Simulation summary

crystal; symmetry; system; experiment; theory; remark; computed bandgap [eV]
GaAl2B2Sb5; R3m; R3m ordering, 30% unlike pairs; -; DFT (PBEsol); -; 0.00
Ag2HgSnS2Te2; C2; -; -; TPSS; doubtful: the gap is so narrow that the bands may be crossed or inverted; 0.04
arsenic monosulfide (AsS); P-3m1; -; AsS (P21/c): band gap 2.4 eV (single crystal, photoconductivity threshold); r2SCAN+D3(BJ); -; 0.22
InNi8CuSn2; P3m1; -; -; hybrid DFT (HSE06); -; 0.00
LaPtGa2; Cmmm; -3% (010) biaxial strain; -; DFT (PBEsol); -; 0.00
Li2CdSiTe4; I-42m; under uniaxial strain of -2.25% in the [001] direction, other dimensions fixed; -; B3LYP; -; 2.45
MgCdZn2S4; I-42m; +2.25% biaxial strain in (001), no Poisson relaxation; -; r2SCANh; -; 3.01
technetium hexafluoride (TcF6); R-3; -; -; rVV10; doubtful: a missing or small moment may come from starting with too little spin, or none; 0.00
C2Br3N; P21/c; at p = 1.5 GPa; -; GAM; -; 3.05
Al2PbZrO6; R3; -; -; DFT (LDA); -; 3.03
hafnium nitride (HfN); P-62m; -; HfN (Fm-3m): band gap 0 eV (a metal, no gap); DFT (LDA); -; 0.00
CrPd12Zn3; P4/mmm; -; -; hybrid DFT (HSE06); -; 0.00
HgPbZn2S3Se; Cm; with the lattice vectors of CdHgZn2S3Se; -; hybrid DFT (HSE06); -; 1.06
MgCdSc3Ag; I4/mmm; -2% (110) biaxial strain; -; DFT (PBEsol); -; 0.00
CF2OS; P21/c; -2.25% (010) biaxial strain; -; r2SCANh; -; 4.63
Ni3Ag6Sn2Bi; P3m1; -; -; hybrid DFT (HSE06); -; 0.00
Mg3Cd2Zn3O8; Cm; -; -; WC; -; 0.60
LaOs2Hg2C; P4/mmm; with the lattice vectors of LaOs2Zn2C; -; DFT (LDA); -; 0.00
Pb5Se7; C2/m; -; -; DFT (LDA); -; 0.00
CdHg3MgTe5; R3m; at p = 6 GPa; -; hybrid DFT (HSE06); -; 0.88
CdGeI4; C2/m; -; -; LDA (VWN); -; 1.76
TiNiCuAl; P-3m1; on the lattice of HfNiCuAl; -; hybrid DFT (HSE06); -; 0.00
Mg2Y2MnS6; C2/m; -; -; hybrid DFT (HSE06); -; 2.37
Pt5Zn3; Cmmm; -; -; DFT (LDA); -; 0.00